DFT results

With DFT (PBE), we obtain for InGaScAlO6 (Cm) (P = 5 GPa) a longest O bond length in the first coordination shell of 2.198 angstrom and a volume strain εV of -3.503 %. With DFT-LDA, we obtain for MnVBi2Br2 (Pm) (remark: not the ground state) a D(E) averaged from about 0.2 eV below to about 0.2 eV above EF of 0.753 states/eV per atom, a spin polarisation in the vicinity of the Fermi level of 5.44 % and a largest on-site spin moment of 3.595 μB. Calculations on YSc2N3 (P4/mmm) with DFT (PBEsol) (remark: without LO-TO splitting) yield a maximum zone-center phonon frequency (no LO-TO splitting) of 612 cm-1. Calculations on SrPbHf2O6 (Pmm2) with HSE06 hybrid DFT yield a calculated Eg of 4.62 eV. Calculations on Ga4In3Sb7 (R3m) with PET-OMat-S (machine-learned potential) yield a polycrystalline shear modulus in the Voigt-Reuss-Hill approximation of 21.36 GPa, a modulus of elasticity (Hill average) of 54.23 GPa, an elastic tensor component C11 of 71.12 GPa, an elastic tensor component C12 of 25.76 GPa, an elastic tensor component C13 of 20.14 GPa and an elastic tensor component C33 of 78.60 GPa. With HSEsol, we obtain for InGaO3 (Cm) (+1% uniaxial strain parallel to [010]) (remark: doubtful: it includes the strain energy of another functional's geometry) a strain energy per atom of 2.602 meV atom⁻¹. With RPBE, we obtain for Cd3Mn2Te5 (R-3m) (without spin polarization) a volume per atom of 25.2 Å³ per atom. Calculations on MnCl2 (C2/m) (-2% biaxial strain in the (001) plane) with rev-vdW-DF2 yield a net magnetic moment μ of 0.00 μ_B/atom. Calculations on InPO4 (P3121) with MS2 yield an electron effective mass of 0.48 m_e. Measurements on MgZn2 (P63/mmc) find a formation enthalpy of -32.7 kJ/mol (298 K, tin solution calorimetry). With PET-MAD-S 1.6 (machine-learned potential), we obtain for cubic Laves phase MgZn2 a formation energy from the elements of -0.17 eV atom⁻¹. Calculations on Fe3Co2Ni (P4/mmm) (+2% uniaxial strain parallel to [001]) with DFT-LDA yield a calculated Eg of 0.00 eV. Calculations on FeCo2Mn2 (I4/mmm) with MACE-MPA-0 (machine-learned potential) yield a volume per atom of 10.9 Å³ per atom. Calculations on HfNb (R-3m) with DFT (PBEsol) yield a volume per atom of 19.7 Å³ per atom. With GFN1-xTB (tight binding), we obtain for Ru2O3 (C2/c) a volume per atom of 11.1 Å³ per atom. With DFT (PBEsol), we obtain for ZrTiN2O (Cm) (P = 5 GPa) an electron effective mass of 1.14 m_e. Calculations on KLaHf2O6 (P4/mmm) with MACE-MPA-0+D3(BJ) (machine-learned potential) yield a volume per atom of 13.8 Å³ per atom. Calculations on Al2AsSb (P-4m2) (+1% uniaxial strain parallel to [110]) with PET-MAD-S 1.6 (machine-learned potential) yield a strain energy per atom of 0.513 meV atom⁻¹ and a uniaxial stress σ (positive in tension) of 0.616 GPa. Calculations on ZrNiCu (P-62m) (+1.5% uniaxial strain parallel to [1-100]) with DFT (PBE) yield a D(E) averaged from about 0.2 eV below to about 0.2 eV above EF of 0.734 states/eV per atom, a strain energy per atom of 0.871 meV atom⁻¹ and a uniaxial stress σ (positive in tension) of 1.296 GPa. Calculations on a sheet of WTe2 with DFT (PBEsol) yield a mean nearest-neighbour (NN) spacing of 2.720 angstrom, a thickness excluding van der Waals radii of 3.633 angstrom, a length of lattice vector a of 3.506 angstrom and an average of the 6 shortest interatomic distances from the W site of 2.720 angstrom. Calculations on GeSi7 (R3) (biaxial ε∥ = +1.6%, (0001) plane) with DFT (PBEsol) yield a volume per atom of 18.7 Å³ per atom. Calculations on cubic perovskite MgTiO3 with r2SCAN meta-GGA (remark: doubtful) yield a harmonic average of the effective mass of holes over crystal directions of 1.380 m_e. Calculations on InAl2N3 (Cmc21) with DFT (PBE) yield an electron effective mass of 0.25 m_e. With WC, we obtain for CoNiSi4 (P4/mmm) (-3% biaxial strain in the (001) plane) a calculated Eg of 0.00 eV. With r²SCAN+SOC, we obtain for Ga2SbBi (R3m) (using the Al2SbBi cell parameters) an electronic DOS g(EF) of 0.035 states/eV per atom. With DFT (PBEsol), we obtain for SbAlNP (P3m1) (remark: without LO-TO splitting) a maximum zone-center phonon frequency (no LO-TO splitting) of 607 cm-1. With DFT (PBEsol), we obtain for TaMn2 Laves phase (under biaxial strain of -3% in the (10-10) plane, other dimensions fixed) (remark: doubtful) a largest on-site spin moment of 0.000 μB. With DFT (PBEsol), we obtain for HfN (P-6m2) (remark: doubtful: it includes the strain energy of another functional's geometry) a relative energy (rocksalt phase = 0) of 396.3 meV atom⁻¹. Experiment gives SbNbO4 (Pna21) a band gap of 3.1 eV (powder). Calculations on SbNbO4 (Cmmm) with WC yield a calculated minimum direct band gap of 0.393 eV. With r²SCANh, we obtain for BaCaZr2O6 (P4/mmm) (using the SrCaZr2O6 cell parameters) a calculated minimum direct band gap of 4.999 eV. Calculations on CuAl2-type Ta2Ni with DFT (PBEsol) (remark: doubtful: it includes the strain energy of another functional's geometry) yield a formation energy from the elements of -0.25 eV atom⁻¹. As measured, unstrained ZnSe (F-43m) has a volume of 22.55 Å³/atom (diffraction). With DFT (PBE), we obtain for zinc-blende ZnSe (biaxial ε∥ = -2.25%, (110) plane) a volume per atom of 22.9 Å³ per atom. In the lab, Ga (Cmce) shows a volume of 19.47 Å³/atom (diffraction). With DFT-LDA, we obtain for Ga (Cmce) a volume per atom of 18.5 Å³ per atom.